{"formula": "Ba₃Hf₂O₇", "sg": "I4/mmm", "xc": "SevenNet-0 (machine-learned potential)", "remark": "without LO-TO splitting", "highest Γ-point phonon frequency [1/cm]": 667}
{"formula": "VNi₂Si₂", "sg": "I4/mmm", "case": "fixed TaNi₂Si₂ cell", "xc": "HSE12s", "remark": "without LO-TO splitting", "highest Γ-point phonon frequency [1/cm]": 561}
{"formula": "CuAl₅", "sg": "I4/mcm", "xc": "PET-MAD-S 1.6 (machine-learned potential)", "remark": "without LO-TO splitting", "highest Γ-point phonon frequency [1/cm]": 383}
{"formula": "TiCr₅", "sg": "C2/m", "case": "fixed TiV₅ cell", "xc": "r²SCAN", "remark": "without LO-TO splitting", "highest Γ-point phonon frequency [1/cm]": 282}
{"formula": "In₅GaAsPSb₄", "sg": "Cm", "xc": "GGA-PBEsol", "remark": "without LO-TO splitting", "highest Γ-point phonon frequency [1/cm]": 292}
{"formula": "YAt3", "sg": "Cmcm", "xc": "r²SCAN+D3(BJ)", "remark": "without LO-TO splitting", "highest Γ-point phonon frequency [1/cm]": 168}
{"formula": "B11 TiAu", "xc": "HISS", "remark": "without LO-TO splitting", "highest Γ-point phonon frequency [1/cm]": 320}
{"formula": "LiGaSSe", "sg": "I212121", "xc": "GGA-PBEsol", "remark": "without LO-TO splitting", "highest Γ-point phonon frequency [1/cm]": 372}
{"formula": "Ti₂AgZnGa₂", "sg": "P-6m2", "case": "at 12 GPa", "xc": "PET-OMAD-S (machine-learned potential)", "remark": "without LO-TO splitting", "highest Γ-point phonon frequency [1/cm]": 289}
{"formula": "CsBaF3", "sg": "R3c", "xc": "HSE", "remark": "without LO-TO splitting", "highest Γ-point phonon frequency [1/cm]": 369}
{"formula": "TlGeI3", "sg": "R-3", "xc": "HISS", "remark": "without LO-TO splitting", "highest Γ-point phonon frequency [1/cm]": 177}
{"formula": "Sc₂OSeF₂", "sg": "R-3m", "xc": "SevenNet-l3i5 (machine-learned potential)", "remark": "without LO-TO splitting", "highest Γ-point phonon frequency [1/cm]": 530}
{"formula": "Ga₃InS₆", "sg": "R3", "xc": "r²SCAN", "remark": "without LO-TO splitting", "highest Γ-point phonon frequency [1/cm]": 364}
{"formula": "Cs₂MgI₄", "sg": "I4/mmm", "xc": "PET-MAD-S 1.6 (machine-learned potential)", "remark": "without LO-TO splitting", "highest Γ-point phonon frequency [1/cm]": 177}
{"formula": "In₅Al₂P₄As₃", "sg": "R3m", "xc": "HSE", "remark": "without LO-TO splitting", "highest Γ-point phonon frequency [1/cm]": 440}
{"formula": "Be2PN3", "sg": "Cmc21", "case": "at 10 GPa", "xc": "GGA-PBEsol", "remark": "without LO-TO splitting", "highest Γ-point phonon frequency [1/cm]": 1052}
{"formula": "rhombohedral tungsten(IV) sulfide", "case": "-0.8% uniaxial deformation along [1-100]", "xc": "HSE06+D3", "remark": "without LO-TO splitting", "highest Γ-point phonon frequency [1/cm]": 459, "measured": "unstrained WS2 (P63/mmc): highest zone-centre phonon = 438.3 cm⁻¹ (powder, 300 K, infrared reflectance)"}
{"formula": "SrSb2HfO6", "sg": "R3", "xc": "HISS", "remark": "doubtful; without LO-TO splitting", "highest Γ-point phonon frequency [1/cm]": 766}
{"formula": "NiPbO₃", "sg": "R-3", "xc": "MACE-MPA-0 (machine-learned potential)", "remark": "without LO-TO splitting", "highest Γ-point phonon frequency [1/cm]": 525}
{"formula": "InScAl₂Sb₄", "sg": "I-4", "xc": "GGA-PBEsol", "remark": "without LO-TO splitting", "highest Γ-point phonon frequency [1/cm]": 297}
{"formula": "Hg2Cd2Se3Te", "sg": "Pm", "case": "-1.5% biaxial strain in the (100) plane", "xc": "PET-OMAD-S+D3(BJ) (machine-learned potential)", "remark": "without LO-TO splitting", "highest Γ-point phonon frequency [1/cm]": 205}
{"formula": "CuZr3N", "sg": "Pmmm", "xc": "HSE", "remark": "without LO-TO splitting", "highest Γ-point phonon frequency [1/cm]": 602}
{"formula": "ZrPd₃Si₂", "sg": "P6/mmm", "xc": "GGA-PBEsol", "remark": "without LO-TO splitting", "highest Γ-point phonon frequency [1/cm]": 406}
{"formula": "Pb₅CdS₆", "sg": "C2/m", "xc": "PET-OMAD-S (machine-learned potential)", "remark": "without LO-TO splitting", "highest Γ-point phonon frequency [1/cm]": 237}
{"formula": "hcp Sr", "sg": "P63/mmc", "xc": "GGA-PBEsol", "remark": "without LO-TO splitting", "highest Γ-point phonon frequency [1/cm]": 96}
{"formula": "CsPdBr3", "sg": "C2/m", "case": "+4.5% biaxial strain in the (100) plane", "xc": "r²SCAN", "remark": "without LO-TO splitting", "highest Γ-point phonon frequency [1/cm]": 256}
{"formula": "fluorite-type platinum dialuminide", "case": "+2.25% shear deformation between [001] and [110]", "xc": "r²SCAN", "remark": "without LO-TO splitting", "highest Γ-point phonon frequency [1/cm]": 298}
{"formula": "Hf₂PtH₂", "sg": "I4/mmm", "xc": "SevenNet-0 (machine-learned potential)", "remark": "without LO-TO splitting", "highest Γ-point phonon frequency [1/cm]": 779}
{"formula": "NbRh₅", "sg": "Cmmm", "case": "(001) in-plane biaxial strain of +2.4%, no out-of-plane cell relaxation", "xc": "r²SCAN", "remark": "without LO-TO splitting", "highest Γ-point phonon frequency [1/cm]": 226}
{"formula": "Zn₈S₅Te₃", "sg": "P3m1", "xc": "PET-MAD-S 1.6 (machine-learned potential)", "remark": "without LO-TO splitting", "highest Γ-point phonon frequency [1/cm]": 333}
{"formula": "HgZn₃Se₄", "sg": "R3m", "xc": "Stillinger-Weber (force field)", "remark": "without LO-TO splitting", "highest Γ-point phonon frequency [1/cm]": 329}
{"formula": "CaRh₃SnGe", "sg": "P-6m2", "xc": "PET-OMat-S (machine-learned potential)", "remark": "without LO-TO splitting", "highest Γ-point phonon frequency [1/cm]": 257}